Computed values

ordered Hf0.2Zr0.8N (I4/m) by DFT-LDA → computed band gap 0.00 eV
WAl4 (Cm), -0.5% uniaxial strain along [001] by r2SCAN meta-GGA → computed band gap 0.00 eV
MnLaSi2 (P4/mmm) by DFT (PBEsol) → computed band gap 0.00 eV
Ni4Co2FeMn (Pmm2) by vdW-DF-cx → computed band gap 0.00 eV
SnMgNa2 (P63/mmc), -3% biaxial strain in the (0001) plane by DFT (PBEsol) → computed band gap 0.00 eV
PtSeTe (P3m1), -3.6% biaxial strain in the (10-10) plane by DFT-LDA → computed band gap 0.00 eV
SnHfGeSi3N8 (Pm), at 1.5 GPa by DFT (PBE) → computed band gap 2.00 eV
TiGeSi2N4O2 (P1) by DFT (PBEsol) → computed band gap 2.63 eV
CuFeCl4, sheet, +1% biaxial strain in its plane by DFT (PBE) → computed band gap 0.00 eV
ScPb2NbO6 (Pmm2), +1.6% uniaxial strain along [010], other dimensions held by DFT-LDA → computed band gap 2.26 eV; vs experiment: unstrained ScPb2NbO6 (alloy, Pm-3m): band gap = 3.2 eV (optical absorption edge)
ordered In0.5Ga0.5Sb (P3m1), +2% biaxial strain in the (0001) plane, other dimensions held by HSE06 hybrid DFT (remark: doubtful: the step to a band edge, which was taken from another method's bands, may not hold here) → computed band gap 0.00 eV; vs experiment: unstrained In0.5Ga0.5Sb (alloy, F-43m): band gap = 0.43 eV
YAlO3 (yttrium orthoaluminate) (I4/mcm), at 16 GPa by TASK → computed band gap 5.05 eV
ordered Mg0.75Zn0.25S (Pm-3m), -0.75% biaxial strain in the (001) plane by RPBE → computed band gap 0.17 eV
Nb2TaK3O9 (Cmmm), +1.6% biaxial strain in the (001) plane by HSE06@PBE → computed band gap 3.49 eV
B1 sodium hydride by HSE06 hybrid DFT → computed band gap 4.84 eV
ordered Sn0.25Si0.75C (P-43m), +0.8% uniaxial strain along [111] by GW (G₀W₀@PBE) → computed band gap 2.38 eV
cubic K3Bi (Fm-3m) by SCAN → computed band gap 0.58 eV
Ni2PdCoSi8 (Cm), +1.6% biaxial strain in the (010) plane by r2SCAN meta-GGA → computed band gap 0.00 eV
InSc4YN6 (Cm), +3.6% shear strain between [010] and [001] by DFT (PBE) → computed band gap 0.60 eV
Ca3P2 (calcium phosphide) (P-3m1), -1% uniaxial strain along [11-20] by PBE0 → computed band gap 2.43 eV
ZrS2 (zirconium disulfide), 2D slab by HSE06@PBE → computed band gap 2.21 eV
AgLiNa6S4 (C2/m), +2% biaxial strain in the (010) plane by HSE06@PBE → computed band gap 3.34 eV
NiCu3 (I4/mmm), +2% uniaxial strain along [100] by DFT (PBEsol) → computed band gap 0.00 eV; vs experiment: unstrained Cu0.75Ni0.25 (alloy, Fm-3m): band gap = 0 eV (metallic, no gap)
wurtzite lithium bromide (P63mc) by HSE06@PBE → computed band gap 6.07 eV; vs experiment: LiBr (Fm-3m): band gap = 7.9 eV
Ge3Si (R3m) by r2SCAN meta-GGA → computed band gap 0.62 eV
rocksalt rubidium chloride by DFT-LDA → computed band gap 4.85 eV; vs experiment: band gap = 8.2 eV (rocksalt, 80 K, direct, Γ15(3/2)-Γ1 interband threshold, optical absorption)
Ga2Te3 (gallium(III) telluride) (Cc) by PBE0@PBE (remark: doubtful: the k-points may have missed a band edge, or a crossing of bands) → computed band gap 1.90 eV; vs experiment: Ga2Te3 (defect zincblende, F-43m): band gap = 1.35 eV
paratellurite (tellurium dioxide) by GW (G₀W₀@PBE) → computed band gap 3.91 eV; vs experiment: optical gap = 3.75 eV (α)
GeSi2 (C2/m), -1.5% uniaxial strain along [100] by r2SCAN meta-GGA → computed band gap 0.56 eV
CdI2-type magnesium bromide, -1% biaxial strain in the (0001) plane by HSE06@PBE → computed band gap 5.70 eV; vs experiment: unstrained MgBr2 (P-3m1): band gap = 8.2 eV
WNb (Cmmm), -0.75% uniaxial strain along [010] by r2SCAN meta-GGA → computed band gap 0.00 eV
Pb2ZrSnO6 (I4mm), on the lattice of Pb2TiSnO6 by DFT (PBE) → computed band gap 2.45 eV